Calculated properties

At the PET-MAD-S 1.6 (machine-learned potential) level, In2AsN (space group P-4m2) (-1% biaxial strain in the (001) plane) shows a volume of 21.1 Å³/atom.
Measurements on PbSe (Fm-3m) find a volume of 28.45 Å³/atom (120 K, diffraction). According to GFN1-xTB (tight binding), rock-salt PbSe (space group Fm-3m) has a volume of 26.0 Å³/atom.
At the DFT-PBEsol level, ordered K₀.₅Li₀.₅BiO₃ (space group R32, rhombohedral) shows a volume of 13.6 Å³/atom.
According to PBE+D3(BJ), TaWS₂Se₂ (space group P3m1, trigonal) has a volume of 19.3 Å³/atom.
Measurements on BaSi2 (P-3m1) find a volume of 25.20 Å³/atom (diffraction). According to DFT-PBE, SrSi2-type BaSi₂ has a volume of 25.8 Å³/atom.
According to SCAN, PbNbO₃ (space group Pm-3m, cubic) has a volume of 13.5 Å³/atom.
According to PET-MAD-S 1.6+D3(BJ) (machine-learned potential), GaAlO3 (space group R3m) has a volume of 10.1 Å³/atom.
Measurements on ZrBr (R-3m) find a volume of 24.86 Å³/atom (diffraction). According to r2SCAN+rVV10, ZrBr (space group R-3m, rhombohedral) has a volume of 25.1 Å³/atom.
In experiments on MoSi2 (I4/mmm), the volume is 13.42 Å³/atom (diffraction). According to DFT-r2SCAN, beta-MoSi₂ has a volume of 13.3 Å³/atom.
According to PET-OMAD-S (machine-learned potential), ordered Zr₀.₂₅Ti₀.₇₅Si (space group Pmmm, orthorhombic) has a volume of 15.0 Å³/atom.
According to optB88-vdW, Cs₂TeBrF₆ (space group Fm-3m, cubic) has a volume of 24.6 Å³/atom.
According to DFT-PBEsol, TaW (space group Cmmm, orthorhombic) has a volume of 16.5 Å³/atom.
Experimentally, Ni (Fm-3m) has a volume of 10.94 Å³/atom (293 K, diffraction). At the DFT-PBE level, hcp Ni (space group P6₃/mmc, hexagonal) shows a volume of 10.9 Å³/atom.
At the DFT (LDA) level, Fe3CoPd8 (space group P2/m) shows a volume of 13.3 Å³/atom.
According to PET-OMAD-S (machine-learned potential), Hf5TiN6 (space group P4/mmm) (-2% uniaxial strain along [100]) has a volume of 11.0 Å³/atom.
According to SevenNet-l3i5 (machine-learned potential), Pt3Cd3Ga2 (space group Pmm2) has a volume of 18.9 Å³/atom.